First-principles data

formula & symmetry & case & theory & remark & result & observed \\
\hline
Ti4C3O & Cmmm, #65 & - & DFT (PBEsol) & - & E_form -1.4 eV/atom & - \\
ZnSb2O6 & C2/m & at 20 GPa & hybrid DFT (HSE06) & - & calculated bandgap energy 2.7 eV & ZnSb2O6 (P42/mnm) at ambient pressure: band gap 3.35 eV (powder, UV-vis diffuse reflectance) \\
sodium aluminum zirconium oxide (NaAlZr2O6) & Pmm2, #25 & - & vdW-DF-cx & doubtful: it includes the strain energy of another functional's geometry & E_form -3.0 eV/atom & - \\
LiNbO3-type ZnGeO3 & R3c & at 3 GPa & TASK & - & calculated smallest valence-to-conduction band gap at the same k-point 3.293 eV & - \\
cadmium hafnium fluoride (CdHfF6) & R-3, #148 & - & SCAN0 & - & calculated bandgap energy 9.2 eV & - \\
powellite (calcium molybdenum oxide) & - & - & hybrid DFT (HSE06) & - & lattice parameter along the a axis 5.247 Å; lattice constant c 11.46 Å; density ρ 4.210 g/cm3; avg. NN distance rNN 1.881 Å & a = 5.23, c = 11.44 Å, density 4.256 g/cm³ (powellite (scheelite type), 298 K, X-ray density, X-ray diffraction) \\
SrCaNI & R-3m, #166 & - & DFT (PBEsol) & - & electron effective mass 0.50 m0 & - \\
Hg4SSe2Te & P-4m2, #115 & - & Stillinger-Weber (force field) & - & lowest Γ-point phonon frequency excluding acoustic modes (imaginary reported as negative) 41.34 cm^-1 & - \\
As4GeS8 & F-43m, #216 & - & DFT (PBEsol) & without LO-TO splitting & maximum zone-center phonon frequency (no LO-TO splitting) 366 cm^-1 & - \\
Cr4Zn2CAs & P-3m1, #164 & - & DFT (PBEsol) & - & polycrystalline transverse sound velocity 3.542 km s⁻¹; θD^el 514.4 K & - \\
Pb3CdSeTe3 & Cm, #8 & - & hybrid DFT (HSE06) & - & shortest Cd nearest-neighbour distance 2.759 Å; first-shell Cd bond distance (max.) 3.846 Å & - \\
C2H8Cl2N4O2Zn & P-1, #2 & - & TM & - & calculated smallest valence-to-conduction band gap at the same k-point 4.882 eV & - \\
intermetallic V2Au2Al3Ga & Fmmm, #69 & - & PET-MAD-S 1.6 (machine-learned potential) & without LO-TO splitting & maximum zone-center phonon frequency (no LO-TO splitting) 347 cm^-1 & - \\
tungsten titanium molybdenum telluride (WTiMo2Te8) & Imm2, #44 & - & rev-vdW-DF2 & - & atomic volume 26 Å3/atom & - \\
molybdenum diphosphide & Cmc2_1, #36 & - & DFT (r2SCAN) & - & polycrystalline transverse sound velocity 4.786 km s⁻¹; θD^el 641.4 K & - \\
Sc4SiGeS2 & P2/m, #10 & - & MACE-MPA-0 (machine-learned potential) & - & G_VRH 44.18 GPa; Young's modulus (Voigt–Reuss–Hill average) 110.0 GPa; Poisson's ratio (Hill) 0.244; polycrystalline longitudinal sound velocity 5.918 km s⁻¹; polycrystalline transverse sound velocity 3.442 km s⁻¹; θD^el 424.7 K & - \\